Computed values

## Fe2OF3 (space group No. 4)
r²SCAN+U results
cell volume per atom: 11.6 Å³/atom

## LuRu4B4 (space group No. 137)
DFT-PBE results
cell volume per atom: 11.6 Å³/atom
experiment: LuRu4B4 (I41/acd): volume 11.43 Å³/atom (diffraction)

## CsOH·4H2O (space group No. 1)
DFT-PBE results
cell volume per atom: 12.3 Å³/atom

## Y2HfWO8 (space group No. 5)
DFT-r2SCAN results
cell volume per atom: 12.4 Å³/atom

## half-Heusler ScPdBi (space group No. 216)
r²SCAN+rVV10 results
cell volume per atom: 22.3 Å³/atom

## InVMoO7 (space group R-3)
DFT-r2SCAN results
cell volume per atom: 18.9 Å³/atom

## TaOCl2 (space group C2/m)
r²SCAN+rVV10 results
cell volume per atom: 19.9 Å³/atom

## Ba2Pt3Zn14 (space group R3m), no spin
DFT-r2SCAN results
cell volume per atom: 17.1 Å³/atom

## LiFeO2 (space group Pnma)
r²SCAN+U results
cell volume per atom: 9.0 Å³/atom

## TlTaWO6 (space group Ima2)
DFT-HSE06 results
cell volume per atom: 15.7 Å³/atom

## (NH4)2(I2)I2 (space group No. 12)
r²SCAN+rVV10 results
cell volume per atom: 20.3 Å³/atom

## SrV2O6 (space group C2/m)
r²SCAN+rVV10 results
cell volume per atom: 14.6 Å³/atom
experiment: SrV2O6 (Pnma): volume 12.49 Å³/atom (diffraction)

## YScPt (space group Pnma)
DFT-r2SCAN results
cell volume per atom: 22.5 Å³/atom

## Rb3W2Cl9 (space group No. 194)
HSEsol results
cell volume per atom: 26.9 Å³/atom

## LiPt2O3 (space group No. 166)
DFT-r2SCAN results
cell volume per atom: 13.9 Å³/atom

## SnSb2Te4 (space group R3m)
r²SCAN+rVV10 results
cell volume per atom: 32.7 Å³/atom
experiment: SnSb2Te4 (R-3m): volume 31.94 Å³/atom (diffraction)

## CsMgSb (space group No. 129)
DFT-r2SCAN results
cell volume per atom: 36.7 Å³/atom

## KTlCuFeS3 (space group No. 13)
DFT-r2SCAN results
cell volume per atom: 27.7 Å³/atom

## Si(NH3)H4 (space group No. 160)
r²SCAN+D4 results
cell volume per atom: 10.4 Å³/atom

## Ba2TlPb5 (space group Amm2), no spin
r²SCAN+rVV10 results
cell volume per atom: 33.2 Å³/atom

## Y4CI5 (space group No. 12)
r²SCAN+rVV10 results
cell volume per atom: 30.4 Å³/atom

## PtAc6I10 (space group No. 2)
r²SCAN+rVV10 results
cell volume per atom: 45.6 Å³/atom

## ordered CsI0.5Br2.5 (space group No. 166)
r²SCAN+rVV10 results
cell volume per atom: 37.1 Å³/atom

## KAuSe2 (space group P4/mbm)
optB86b-vdW results
cell volume per atom: 27.1 Å³/atom
experiment: volume 27.16 Å³/atom (diffraction)